{"compound": "In4AlP4Sb", "space_group": "Cm", "method": "MACE-MPA-0 (machine-learned potential)", "volume [Å³ per atom]": 27}
{"compound": "Ni2Cu3", "space_group": "C2/m, #12", "method": "EAM (force field)", "volume [Å³ per atom]": 11}
{"compound": "HfZrS4", "space_group": "C2/m, #12", "method": "MACE-MPA-0+D3(BJ) (machine-learned potential)", "volume [Å³ per atom]": 22}
{"compound": "4H-tin(IV) sulfide", "method": "PBE+D3(BJ)", "volume [Å³ per atom]": 23}
{"compound": "Zn2ScInAl2O8", "space_group": "C2/m, #12", "method": "r²SCAN", "volume [Å³ per atom]": 11}
{"compound": "ilmenite nickel titanium oxide", "method": "PBEsol", "remark": "not the ground state", "volume [Å³ per atom]": 10, "lab value": "volume = 10.08 Å³/atom (diffraction)"}
{"compound": "PtAu", "space_group": "P4/mmm, #123", "method": "PBE", "volume [Å³ per atom]": 17}
{"compound": "Si5C3Sn2", "space_group": "Cm, #8", "method": "r²SCAN", "volume [Å³ per atom]": 16}
{"compound": "ZnSnSb2", "space_group": "I-42d", "method": "PET-OMat-S+D3(BJ) (machine-learned potential)", "volume [Å³ per atom]": 31}
{"compound": "Mg4ZnO5", "space_group": "I4/m, #87", "method": "SevenNet-l3i5 (machine-learned potential)", "volume [Å³ per atom]": 10}
{"compound": "Ti3Ge2Si4", "space_group": "C222", "method": "PBE", "volume [Å³ per atom]": 15}
{"compound": "Cs4RhCuC4", "space_group": "P-3m1, #164", "method": "PBEsol", "volume [Å³ per atom]": 28}
{"compound": "Cs3OBr", "space_group": "Pm-3m", "method": "PBE", "volume [Å³ per atom]": 41}
{"compound": "Al2AsP", "space_group": "P-4m2, #115", "method": "PBEsol", "volume [Å³ per atom]": 22}
{"compound": "Pt2Si3", "space_group": "P63/mmc", "method": "PET-MAD-S 1.6 (machine-learned potential)", "volume [Å³ per atom]": 16}
{"compound": "barium dihydride", "space_group": "Pnma, #62", "method": "PET-MAD-S 1.6 (machine-learned potential)", "volume [Å³ per atom]": 18, "lab value": "volume = 18.54 Å³/atom (diffraction)"}